First-principles data

- ZrPdCu (P4/nmm): r²SCAN+rVV10 bulk modulus B 153 GPa
- Ba2AuBi (Fm-3m, #225): DFT-HSE06 calculated band-gap energy 0.77 eV
- Ag5Se3 (P-1, #2): DFT-r2SCAN volume per atom 21.6 Å³ per atom
- TcAlSi (I4mm, #107): DFT-r2SCAN total magnetic moment per atom 0.00 μB/atom
- V5Ge3B (P63/mcm): DFT-r2SCAN G-modulus 127 GPa, E 289 GPa
- Ag2CdSiSeS3 (Cm, #8): an optimally tuned hybrid with spin-orbit coupling calculated band-gap energy 2.26 eV
- Bi8CoIn7O24 (P1), no spin: r²SCANh volume per atom 13.8 Å³ per atom
- Cu2ZnSnTe3Se (Cm, #8), (1 0 -1)-oriented surface: r²SCAN+rVV10 surface energy γ 0.50 J m⁻²
- double perovskite tricalcium tungstate, (0 0 1)-oriented surface: band alignment in G0W0 (on r²SCAN's bands) (remark: from the mean of two faces 1.0 eV apart; about 0.8 eV more on a face of like energy) quasiparticle ionisation energy (IE) from G_0W_0 6.97 eV, G0W0 electron affinity of the most stable surface 1.66 eV
- Mo12NiSi3 (Pmmm, #47): DFT-r2SCAN heat of formation -0.24 eV atom⁻¹
- CaIrO3-type magnesium metagermanate: G₀W₀@r²SCAN, before the exciton calculated fundamental gap from G0W0 without electron–hole interaction 5.57 eV
- Zn7Hf8SbF48 (P-1, #2): PBE0 mass per unit volume 4.67 g/cm3, decomposition energy ΔEd (compound minus competing phases) 41 meV per atom
- CuMgInTe3 (Cm, #8): DFT-HSE06 calculated band-gap energy 1.36 eV
- cristobalite-like boron phosphate: DFT-HSE06 min[E_CB2(k) − E_CB1(k)] for k near the CBM (HSE06, up to 5 eV) 1.07 eV
- Ag2MgSnTe4 (I-42m, #121): DFT-HSE06 calculated minimum direct band gap 0.84 eV
- Y5Sn4 (Pnma, #62), (0 0 1)-oriented surface: DFT-r2SCAN surface energy γ 1.12 J m⁻²
- calcium orthogermanate (Imma, #74), (0 0 1)-oriented surface: band alignment in G0W0 (on r²SCAN's bands) (remark: about 1.3 eV less on a face of like energy) ionisation potential of the most stable crystal face from one-shot GW 7.77 eV, G0W0 electron affinity of the most stable surface 1.77 eV
- indium (Fm-3m, #225), (3 3 1)-oriented surface: r²SCAN+rVV10 workfunction 4.02 eV [measured: In (I4/mmm): work function 4.12 eV]
- HgZnGe2As4 (I-4, #82): DFT-r2SCAN total magnetic moment per atom 0.00 μB/atom
- Ti7RuAl24 (P4/mmm): DFT-r2SCAN heat of formation -0.43 eV atom⁻¹
- Sr2Cu3Ge5 (Ibam), (130) surface: DFT-r2SCAN surface energy γ 0.83 J m⁻²
- Zr4GaC2 (Cmcm), interstitial Ag: DFT-r2SCAN interstitial silver binding energy -4.01 eV, relaxation volume of one Ag interstitial 20.9 Å³, net cell magnetic moment change ΔM for one added Ag atom 0.00 μB
- m-lithium zirconate: DFT-r2SCAN energy of the self-trapped electron level below the conduction band edge 1.70 eV, energy gain on self-trapping of an excess electron 0.36 eV, E_CBM − E_level for an electron self-trapped on zirconium 1.70 eV
- CoNi8 (P-3m1, #164), (01-12)-oriented surface: DFT-r2SCAN surface energy γ 2.29 J m⁻²